- NaBa₂ReO₆ (I4/m): r²SCAN atomic volume 14.3 Å³ per atom [measured: NaBa2ReO6 (Fm-3m): volume = 14.18 Å³/atom (diffraction)]
- NiSnBr₆ (P3̄1c): r²SCAN+rVV10 net spin moment 0.00 Bohr magnetons per atom
- CaFeO₄ (P2/c): r²SCAN phonon MFP at 50% of cumulative κL at 300 K from the Boltzmann transport equation with r2SCAN 9.8 nm, fractional four-phonon contribution to the inverse lifetime of heat-carrying phonons at 300 K from Boltzmann transport theory at the r2SCAN level 10.5 %, κL/κL,bulk for a grain size of 50 nm (r2SCAN, 300 K) 73.2 %
- ordered MgSe₀.₅S₀.₅ (P4̄m2): Boltzmann equation in r²SCAN proportion of κL due to wave-like phonon tunnelling at 300 K (Boltzmann equation, r2SCAN) 0.32 %, ratio of κL in the most conductive direction to that in the least conductive at 300 K (Boltzmann transport, r²SCAN) 1.29, smallest principal value of the lattice thermal conductivity tensor at 300 K from the Boltzmann transport equation with r²SCAN 17.15 W/mK, mean phonon Γ/ω at 300 K (r2SCAN BTE) 0.70 %, orientationally averaged κ_lat at 300 K from r2SCAN 20.4 W/mK
- AgMg2GaSe4 (Pmn21), temperature: 300: derived from AMSET without the carriers' screening of phonons (r²SCAN's bands fitted to HSE06's, with spin-orbit coupling), and from the phonons' Boltzmann equation (r²SCAN+rVV10) peak p-type ZT at 900 K with the lattice thermal conductivity scaled from 300 K 0.409
- BaCu₂GeS₄ (P3₁21): Boltzmann equation in r²SCAN proportion of κL due to wave-like phonon tunnelling at 300 K (Boltzmann equation, r2SCAN) 11.00 %, ratio of κL in the most conductive direction to that in the least conductive at 300 K (Boltzmann transport, r²SCAN) 1.08, smallest principal value of the lattice thermal conductivity tensor at 300 K from the Boltzmann transport equation with r²SCAN 1.71 W/mK, mean phonon Γ/ω at 300 K (r2SCAN BTE) 4.60 %, orientationally averaged κ_lat at 300 K from r2SCAN 1.8 W/mK
- Bi6ZrO12 (R-3): r²SCAN enthalpy of formation -1.53 eV atom⁻¹
- Ag2ZnSiSe2S2 (C2): r²SCAN, harmonic r2SCAN frequency of the lowest optical mode at Γ (negative values denote imaginary frequencies) 43 cm^-1, r2SCAN frequency of the highest-lying Γ phonon before the LO-TO correction 492 cm^-1, DFT (r2SCAN) frequency of the lowest-lying period-doubling lattice mode (imaginary taken as negative) 19 cm^-1, phonon cutoff frequency from r2SCAN 516 cm^-1, mean vibrational frequency from the r²SCAN functional 184 cm^-1, upper-to-lower edge frequency ratio of the lowest phonon band gap (r2SCAN, 1 if no gap) 1.08
- MgAl2Si2O8 (P-1): r²SCAN+rVV10 highest AO figure of merit for longitudinal acoustic waves 0.30 10⁻¹⁵ s³/kg, largest Brillouin scattering figure of merit n⁷p²/ρv 24.9 10⁻⁹ m² s/kg, pressure derivative of the average refractive index (dn/dP) 1.78 10⁻³ per GPa, maximum stress-optic constant C 2.91 per TPa
- NaNiIO6 (P312), (2-1-11) surface, no spin: r²SCAN+U (remark: may be polar) surface energy per unit area 1.06 J/m^2
- MgV₂Mo₂S₈ (Imm2): r²SCAN atomic volume 18.7 Å³ per atom
- Li₂ZnSnS₄ (Pc): Boltzmann equation in r²SCAN+rVV10 proportion of κL due to wave-like phonon tunnelling at 300 K (Boltzmann equation, r2SCAN) 1.60 %, ratio of κL in the most conductive direction to that in the least conductive at 300 K (Boltzmann transport, r²SCAN) 1.27, smallest principal value of the lattice thermal conductivity tensor at 300 K from the Boltzmann transport equation with r²SCAN 6.75 W/mK, mean phonon Γ/ω at 300 K (r2SCAN BTE) 1.16 %, Tr(κL)/3 at 300 K from DFT (r2SCAN) and the Boltzmann transport equation 7.60 W/mK
- Li₂ZnSnSe₄ (I4̄): r²SCAN+rVV10 calculated E_gap 2.01 eV [measured: Li2ZnSnSe4 (Pc): band gap = 2.0 eV (powder, diffuse reflectance)]
- Rb₂SiAs₂ (Ibam): strained cells' stresses (r²SCAN) longitudinal modulus used as AMSET input 35 GPa
- Mg₇Ga (P4/mmm): r²SCAN+rVV10 calculated E_gap 0.00 eV
- Ca₂LaGeN (P4/mmm): r²SCAN bulk modulus 70 GPa
- SrCdBi₂ (I4/mmm), (105) surface: r²SCAN surface energy per unit area 0.45 J/m^2
- La₂Cu₂Al (Immm): r²SCAN ρ 6.40 g/cm3, energy relative to competing phases 9 meV per atom, cohesive energy 4.14 eV atom⁻¹, total density of states (TDOS) at EF 0.99 per eV per atom
- PbNi₂V₂O₈ (I4₁cd): r²SCANh calculated min. direct gap 3.77 eV, calculated fundamental gap including spin–orbit effects 3.74 eV, ρ 5.92 g/cm3, energy relative to competing phases -12 meV per atom
- LuInO₃ (P6₃cm): r²SCAN+rVV10 calculated E_gap 2.26 eV
- BaLu₂O₄ (Pnma): G₀W₀@r²SCAN (with r²SCAN's spin-orbit coupling added) calculated G0W0+SOC direct band gap 5.27 eV, calculated Eg,dir − Eg (G0W0+SOC) 0.00 eV
- ordered AgIn₀.₅Al₀.₅O₂ (P3̄m1): r²SCAN ρ 6.82 g/cm3, energy relative to competing phases 95 meV per atom
- AgSbTe₂ (R3̄m): r²SCAN atomic volume 28.4 Å³ per atom [measured: AgSbTe2 (P4/mmm): volume = 27.91 Å³/atom (293 K, diffraction)]
- CaGe₄O₉ (C2): r²SCANh atomic volume 12.0 Å³ per atom
- Ba2BiInS5 (Cmc21): DD-r²SCANH with spin-orbit coupling calculated E_gap 2.43 eV [measured: band gap = 1.55 eV]
- SrHg₂Sn₂ (C2/m): r²SCAN+rVV10 bulk modulus 47 GPa
- Ba2ZrS4 (I4/mmm): an optimally tuned hybrid (PBE-based, with a spin-orbit correction) calculated Eg^dir − Eg (optimally tuned hybrid) 0.13 eV
- Ca₃Ga₂Ge₄O₁₄ (P321), temperature: 300: r²SCAN c-axis phonon thermal conductivity κph at T = 300 K (Boltzmann transport equation, r²SCAN meta-GGA) 1.50 W/mK
- Ag₂V₂O₇ (P1̄): r²SCAN+U atomic volume 14.0 Å³ per atom
- Zn₂GeS₄ (I4̄2m): HSE calculated E_gap 3.61 eV
- TiP3O9 (Cc): r²SCAN enthalpy of formation -2.50 eV atom⁻¹
- Pr₃PdPt₂Al₃ (P6̄2m): r²SCAN with the coupling to phonons electronic specific heat coefficient γ calculated with r2SCAN 20.02 mJ/(mol K²)